DFT results

crystal; symmetry; system; functional; atomic volume [Å^3/atom]; lab value
B1 lanthanum monosulphide; -; -; DFT-LDA; 24.0; volume = 25.08 Å³/atom (diffraction)
orthorhombic BiTaSe4 (bismuth tantalum selenide); Cmmm; -; MACE-MPA-0 (machine-learned potential); 28.4; -
tetragonal C3 Si2; I-4m2; -; DFT (PBEsol); 9.4; -
Nb7Mn6B8; P6/m; -; DFT (PBE); 11.0; -
cubic RbOs2O6 (rubidium osmium oxide); Fd-3m; -; DFT (PBEsol); 14.5; volume = 14.34 Å³/atom (2 K, diffraction)
orthorhombic PbRu3O8 (lead ruthenium oxide); Cmmm; under biaxial strain of -1.5% in the (001) plane; GFN1-xTB (tight binding); 11.4; -
CrFeCoSi; F-43m; at 10 GPa; DFT (PBE); 10.8; -
Fe4Co; Fmmm; -; DFT (PBEsol); 10.9; -
tetragonal ordered W0.75Mo0.25O3; I4mm; -; PET-OMAD-S (machine-learned potential); 13.9; -
orthorhombic MnCoPd3Pt3 intermetallic; Pmm2; -; MACE-MPA-0 (machine-learned potential); 15.0; -
trigonal PbHgS2 (lead mercury sulfide); P3m1; -; rSCAN; 30.5; -
trigonal Ti2NbCu3 intermetallic; P3m1; at a pressure of 15 GPa; DFT (PBEsol); 12.9; -